Simulation summary

We ran r²SCAN on the titanium gold carbide Ti<sub>4</sub>Au<sub>4</sub>C<sub>3</sub> (No. 164) and found that its bulk modulus is 176 GPa.

When the (112) surface of CaY2Se4 (I-42d) is calculated with r2SCAN+rVV10, the surface formation energy is 0.77 J/m2.

When LaNbO4 (P21/c) is calculated with r2SCAN+rVV10, the atomic volume is 13.6 Å³ per atom. As measured, LaNbO4 (C2/c) has a volume of 13.85 Å³/atom (diffraction).

When CaCu3O4 (Pm-3n) is calculated with r2SCAN+U, the bulk modulus is 166 GPa.

When Ti<sub>5</sub>Si<sub>3</sub>O (No. 193) is calculated with r²SCAN, the atomic volume is 13.5 Å³ per atom.

We ran r2SCAN+rVV10 on Zn<sub>2</sub>Cd<sub>2</sub>TeSe<sub>3</sub> (No. 5) and found that its E<sub>f</sub> is -0.70 eV per atom.

When the Cs-Rb-Ni-In compound CsRbNi<sub>9</sub>In<sub>11</sub> (No. 160) is calculated with r2SCAN+rVV10, the Wulff shape elongation is 1, the flatness of the equilibrium crystal habit is 2.57, the relative area of the most exposed facet family in the Wulff construction is 51 %, the mean surface energy of the equilibrium morphology is 0.66 J/m2, the energy of formation of a 5 nm nanocrystal is -0.024 eV per atom and the equilibrium morphology sphericity is 0.80.

When WSi<sub>7</sub>Se<sub>8</sub>S<sub>7</sub>F (No. 1) is calculated with HSE, the calculated E<sub>gap</sub> is 1.99 eV.

When the (113) face of iron platinum silicide Fe<sub>3</sub>Pt<sub>5</sub>Si (No. 123) is calculated with r²SCAN, the surface formation energy is 1.94 J/m2.

We ran HSE06, of the electrons alone, at long wavelengths on TaHf<sub>2</sub>O<sub>5</sub>N (No. 14) and found that its index of refraction is 2.248 and its double refraction is 0.107.

We ran r²SCAN on AlCoAcLaO<sub>6</sub> (2-1-13) (No. 146) (ISPIN = 1) and found that its surface formation energy is 1.76 J/m2.

We ran r²SCAN on the (101) face of Pd-Hg-Cd compound Pd<sub>4</sub>Hg<sub>3</sub>Cd (No. 139) and found that its surface formation energy is 1.04 J/m2.